Calculated properties

Within DFT (PBE), HfTiN₂ in P6̄m2, hexagonal (remark: doubtful) is found to have a ⟨v_F⟩ of 3.992 10⁵ m/s.
Within DFT (PBEsol), sulvanite-type Cu₃NbTe₄ is found to have a mass per unit volume of 6.546 g/cm3, a nearest-neighbor distance averaged over all atoms of 2.586 Å, an a-axis lattice constant of 5.862 Å and a mean bond length between the Te site and its 4 nearest neighbours of 2.595 Å. Measurements on it find a = 5.923 Å (powder).